* Ag6Au2Te3Se (#146): r2SCAN electron effective mass 0.23 m_0
* Cu2ZnGeSeSTe2 (#8), in the unit cell of Cu2ZnSiSeSTe2: HISS (remark: doubtful) calculated direct band gap 0.937 eV
* Ca2OPo (#129): PET-MAD-S 1.6 (machine-learned potential) mean atomic volume 24 A^3/atom
* YScB4 (Immm): vdW-DF-cx calculated band gap 0.0 eV
* Mg2SSe (#141), at a pressure of 2 GPa: PBEsol frequency of the lowest Γ-point optical mode (negative values denote imaginary frequencies) 91.06 1/cm
* Al7P2As3Bi2 (R3m): optB88-vdW DOS within ~0.4 eV of EF 0.070 states/eV per atom
* MgScZnNi (F-43m): r²SCAN+rVV10 DOS within ~0.2 eV of EF 0.587 states/eV per atom, ⟨vF⟩ 5.405 10⁵ m/s
* InB3N3P (R3m): GFN1-xTB (tight binding) mean atomic volume 10 A^3/atom
* Lu4C2SSe (#187): HSE06 (remark: doubtful) calculated direct band gap 1.098 eV
* PbNb2O6 (#12), (001)-plane biaxial strain: +1.5%: r²SCAN+rVV10 calculated band gap 2.7 eV
* LaScO3 (#11): LDA calculated band gap 3.8 eV [measured: LaScO3 (Pnma): band gap = 6.0 eV (onset of optical conductivity)]
* Hf3Se3S2Te (P1): rVV10 frequency of the lowest Γ-point optical mode (negative values denote imaginary frequencies) 50.95 1/cm
* VMo2AlN4 (#156): r2SCAN DOS within ~0.2 eV of EF 0.495 states/eV per atom
* Sr3Ti2HfO9 (P-3m1): MACE-MPA-0 (machine-learned potential) bulk modulus B 167 GPa
* VAgGa (#129): r²SCAN+SOC mean atomic volume 15 A^3/atom
* RhCu2In (#119): vdW-DF2 mean atomic volume 16 A^3/atom
* Li2InAlSe4 (#82): WC electron effective mass 0.26 m_0
* Ti4PAsBiSb (#10): MACE-MPA-0 (machine-learned potential) Hill shear modulus 40.14 GPa, Young's modulus (Voigt–Reuss–Hill average) 105.0 GPa, isotropic Poisson ratio (VRH) 0.308, vL (polycrystal) 4.601 km s⁻¹, speed of sound (shear waves, polycrystal) 2.422 km s⁻¹, Debye temperature ΘD from the average sound velocity 301.9 K
* In2Ti2O7 (#12): CAM-B3LYP+SOC calculated band gap 8.0 eV
* BaSrCa2O2Te2 (#156), (0001)-plane biaxial strain: +1.2%: CHGNet 0.3.0 (machine-learned potential) mean atomic volume 30 A^3/atom
* LuSc2AlO6 (#146): PBEsol static εr 18
* Cs3SO4Cl (#215): vdW-DF2 Hill shear modulus 10.36 GPa, Young's modulus (Voigt–Reuss–Hill average) 27.54 GPa, C11 57.16 GPa, C12 11.72 GPa, C44 5.74 GPa
* Nb2PbC (#194), in the unit cell of Nb2GaC: r²SCAN+rVV10 calculated band gap 0.0 eV
* In2Ga2As3P (#5): SCAN+rVV10 ΔHf -0.3 eV per atom